compound & space group & system & method & remark & result & experiment \\
\hline
CuCoS2 & P21/m & - & SevenNet-0 (machine-learned potential) & - & K$_0$ 99 GPa & - \\
Mg$_2$O$_8$SrV$_2$ & R3m & - & HSE06 hybrid DFT & - & theoretical band-gap energy 4.5 eV & - \\
BeHgS$_2$ & Pmn2$_1$ & - & HSE06 hybrid DFT & - & theoretical minimum vertical band gap 2.093 eV & - \\
La2SiO5 & P21/c & Bi substituting for Si, 1 in 4 & MACE-MPA-0 (machine-learned potential) & - & substitutional energy 7.1 eV & - \\
TaAs & I41md & - & r²SCAN0 & doubtful & theoretical maximum bandgap in the neighbourhood of the Fermi energy 0.499 eV; theoretical ε(lowest unoccupied) − ε(highest occupied) 0.499 eV & - \\
PoSe3 & Im-3m & - & DFT (PBEsol) & - & volume per atom 25 A^3/atom & - \\
Ag$_2$Bi$_2$LiSc & C2/m & - & DFT (PBEsol) & doubtful: the average over energy may be far from the value at the Fermi level itself, and can even change the other way & density of states N(E) averaged over approximately E$_F$ ± 0.4 eV 0.380 states/eV per atom & - \\
RaMg2S3 & Immm & Bi substituting for S (6-fold site), 1 in 27 & r2SCAN meta-GGA & - & total spin moment per cell 1 μB; largest atomic spin magnetic moment 0.328 μB & - \\
Al$_3$LaPt$_2$ & P6/mmm & neutral missing platinum atom ($\mathrm{v_{Pt}}$), 36 atoms per supercell & rev-vdW-DF2 & - & density of states N(E) averaged over approximately E$_F$ ± 0.4 eV 0.502 states/eV per atom & - \\
OSc$_2$Zr & Cmmm & neutral missing scandium atom ($\mathrm{v_{Sc}}$), 36-atom simulation cell, with respect to the elemental phases & r2SCAN meta-GGA & - & E$_{form}$ 2.4 eV & - \\
Sc4TiIr5 & P4/mmm & (110) surface, 6.5 Å film & HSE06 hybrid DFT & - & theoretical band-gap energy 0.0 eV & - \\
As$_4$Ca$_3$P$_2$Sr$_3$ & P$\bar{6}$2m & - & DFT-LDA & doubtful: it includes the strain energy of another functional's geometry & formation enthalpy -1.2 eV/atom & - \\
Ge$_3$Si$_{10}$Sn$_3$ & Cm & substitutional gallium impurity at the germanium site ($\mathrm{Ga_{Ge}}$) (site 1 of 3), on 1 of 6 sublattice sites & r²SCAN+rVV10 & doubtful: it includes the strain energy of another functional's geometry & substitutional energy 0.2 eV & - \\
Pt2CuAl & P4/mmm & As substituting for Al, 1 in 8 & r²SCAN+rVV10 & - & substitutional energy 2.8 eV & - \\
AgAuNa$_2$Te$_2$ & P$\bar{6}$m2 & (11$\bar{2}$0) surface, film 7.0 angstroms in thickness & DFT (PBEsol) & - & EA 3.7 eV & - \\
Y5RuCu4 & P4/mmm & - & rev-vdW-DF2 & doubtful: it includes the strain energy of another functional's geometry & formation enthalpy -0.3 eV/atom & - \\
GaInN$_3$Sc & Cc & - & BLYP & - & theoretical maximum bandgap in the neighbourhood of the Fermi energy 2.340 eV; theoretical ε(lowest unoccupied) − ε(highest occupied) 2.340 eV & - \\
Mo$_3$S$_5$Se$_3$Ti & Cm & substitutional indium impurity at the molybdenum site ($\mathrm{In_{Mo}}$) (site 3 of 3), on 1 of 6 sublattice sites & rVV10 & - & density of states N(E) averaged over approximately E$_F$ ± 0.4 eV 0.347 states/eV per atom & - \\
MnPt$_2$Zn$_8$ & Immm & (010) surface, film 7.0 angstroms in thickness & r2SCAN meta-GGA & not the ground state & mean nearest-neighbour (NN) spacing 2.571 Å; extent of the slab's atomic coordinates along the surface normal 6.003 Å; shortest interatomic distance 2.521 Å & - \\
CrFePd$_2$Pt$_4$ & P4/mmm & - & MACE-MPA-0 (machine-learned potential) & - & θ$_D$^el 332.4 K & - \\
AlBBaF$_2$O$_3$ & P$\bar{6}$2c & substitutional arsenic impurity at the oxygen site ($\mathrm{As_{O}}$), on 1 of 18 sublattice sites & RS-DDH & doubtful & theoretical maximum bandgap in the neighbourhood of the Fermi energy 4.022 eV & undoped AlBBaF2O3 (P-62c): optical gap = 7.52 eV (UV absorption edge) \\
AgSn$_4$ & Ccce & - & DFT (PBEsol) & - & volume per atom 25 A^3/atom & - \\
Ge$_4$Pt$_4$Y$_3$ & C2/m & neutral native yttrium interstitial ($\mathrm{Y_{i}}$), 33 atoms per supercell & r²SCAN+D3(BJ)-ATM & - & density of states N(E) averaged over approximately E$_F$ ± 0.4 eV 0.351 states/eV per atom & - \\
RhTi$_7$ & Immm & (100) surface, film 7.7 angstroms in thickness & r²SCAN+D3(BJ)+SOC & - & work function 3.4 eV & - \\